{"formula": "half-Heusler HfCoSb", "xc": "vdW-DF-cx", "computed lowest direct bandgap [eV]": 1.90}
{"formula": "Tl₆SeI₄", "sg": "P4/mnc", "xc": "B3LYP", "remark": "it relaxed far from the starting structure", "computed lowest direct bandgap [eV]": 2.97, "lab value": "band gap = 1.86 eV"}
{"formula": "Na2ZnGe2S6", "sg": "Cc", "xc": "revPBE+D3", "computed lowest direct bandgap [eV]": 2.28, "lab value": "band gap = 3.25 eV"}
{"formula": "Hg3AsS4Cl", "sg": "P63mc", "xc": "optB88-vdW", "computed lowest direct bandgap [eV]": 1.66}
{"formula": "orthorhombic GeSe", "case": "structure from r2SCAN with the rVV10 vdW correction", "xc": "G0W0@r2SCAN", "computed lowest direct bandgap [eV]": 1.54, "lab value": "smallest direct gap = 1.21 eV (orthorhombic layered, 300 K, photoreflectance)"}
{"formula": "CsGeI₃", "sg": "R3m", "xc": "AM05", "computed lowest direct bandgap [eV]": 0.85, "lab value": "band gap = 1.6 eV"}
{"formula": "skutterudite RhSb₃", "case": "geometry: r2SCAN", "xc": "DFT-HSE06", "computed lowest direct bandgap [eV]": 0.13}
{"formula": "olivine-type Cd₂GeO₄", "sg": "Pnma", "case": "geometry: r2SCAN", "xc": "PBE0", "computed lowest direct bandgap [eV]": 3.52}
{"formula": "Magnéli phase V₅O₉", "sg": "P1̄", "xc": "HSE06+D3", "computed lowest direct bandgap [eV]": 1.49, "lab value": "band gap = 0.2 eV"}
{"formula": "beta-PbO2", "sg": "P42/mnm", "xc": "HSE06, corrected for spin-orbit coupling", "computed lowest direct bandgap [eV]": 0.45}
{"formula": "K3CdB5O10", "sg": "P21/c", "case": "on the r2SCAN structure", "xc": "r2SCAN0", "computed lowest direct bandgap [eV]": 6.78}
{"formula": "SbSeI", "sg": "Pnma", "case": "structure from r2SCAN with the rVV10 vdW correction", "xc": "CAM-B3LYP", "computed lowest direct bandgap [eV]": 4.45}
{"formula": "EuF₃", "sg": "Pnma", "xc": "vdW-DF2", "computed lowest direct bandgap [eV]": 0.15}
{"formula": "zinc-blende InSb", "case": "structure from r2SCAN with the rVV10 vdW correction", "xc": "G0W0@HSE06", "computed lowest direct bandgap [eV]": 0.36, "lab value": "band gap = 0.16 eV"}
{"formula": "orthorhombic ZnSiN2", "sg": "Pna21", "xc": "DFT-HSE06", "computed lowest direct bandgap [eV]": 5.18}
{"formula": "stibnite Sb₂S₃", "sg": "Pnma", "case": "structure from r2SCAN with the rVV10 vdW correction", "xc": "LC-ωPBE", "computed lowest direct bandgap [eV]": 5.99, "lab value": "smallest direct gap = 1.72 eV (single crystal, optical absorption)"}
{"formula": "CsLaP4O12", "sg": "P21", "xc": "r2SCAN0", "computed lowest direct bandgap [eV]": 8.34}
{"formula": "TlInP2Se6", "sg": "P-1", "xc": "DFT-HSE06", "remark": "it relaxed far from the starting structure", "computed lowest direct bandgap [eV]": 2.53}
{"formula": "Na₂MnGe₂Se₆", "sg": "I4/mcm", "case": "structure from r2SCAN with the rVV10 vdW correction", "xc": "r2SCANh", "computed lowest direct bandgap [eV]": 2.31}
{"formula": "CsTbCdSe₃", "sg": "Cmcm", "xc": "r2SCANh", "remark": "4f levels left out", "computed lowest direct bandgap [eV]": 3.22, "lab value": "band gap = 2.67 eV (single crystal, (010) face)"}
{"formula": "defect chalcopyrite HgGa₂Se₄", "case": "structure from r2SCAN with the rVV10 vdW correction", "xc": "QSGW", "computed lowest direct bandgap [eV]": 2.48, "lab value": "smallest direct gap = 1.95 eV (thiogallate, 300 K, optical)"}
{"formula": "K₂Mo₃O₁₀", "sg": "C2/c", "xc": "HSE06+D3", "computed lowest direct bandgap [eV]": 4.97}
{"formula": "Na₂Zn₃(SeO₃)₄", "sg": "C2/c", "case": "geometry: r2SCAN", "xc": "DD-RSH-CAM with spin-orbit coupling", "computed lowest direct bandgap [eV]": 7.18}
{"formula": "scheelite-type PbWO₄", "xc": "HSEsol", "computed lowest direct bandgap [eV]": 4.48, "lab value": "optical gap = 4.2 eV (room-temperature reflectance maximum)"}
{"formula": "LiEuPSe₄", "sg": "Ama2", "xc": "PBE0", "computed lowest direct bandgap [eV]": 2.49, "lab value": "band gap = 2.0 eV"}
{"formula": "cubic VO", "xc": "r2SCANh", "computed lowest direct bandgap [eV]": 3.25}
{"formula": "Cs2CuNbSe4", "sg": "Fddd", "case": "on the r2SCAN+rVV10 structure", "xc": "G0W0@r2SCAN, plus r2SCAN's shift by spin-orbit coupling", "computed lowest direct bandgap [eV]": 3.10}
{"formula": "Be₃Al₂Si₆O₁₈ beryl", "xc": "BLYP", "computed lowest direct bandgap [eV]": 5.42, "lab value": "band gap = 8.9 eV (single crystal, 300 K, estimate from VUV reflection and luminescence excitation spectra)"}
{"formula": "CdP₄", "sg": "P2₁/c", "xc": "optB88-vdW", "computed lowest direct bandgap [eV]": 0.60, "lab value": "band gap = 1.15 eV (monoclinic, polycrystal, thermal gap from electrical measurements, resistivity and Hall constant)"}
{"formula": "NaCrSi2O6", "sg": "C2/c", "xc": "BLYP", "computed lowest direct bandgap [eV]": 2.12}
{"formula": "LiGaO2", "sg": "Pna21", "xc": "DFT-HSE06", "computed lowest direct bandgap [eV]": 5.05, "lab value": "band gap = 5.6 eV (powder, optical band gap)"}
{"formula": "CsVO₃", "sg": "Pbcm", "xc": "DFT-HSE06", "remark": "it relaxed far from the starting structure", "computed lowest direct bandgap [eV]": 4.76}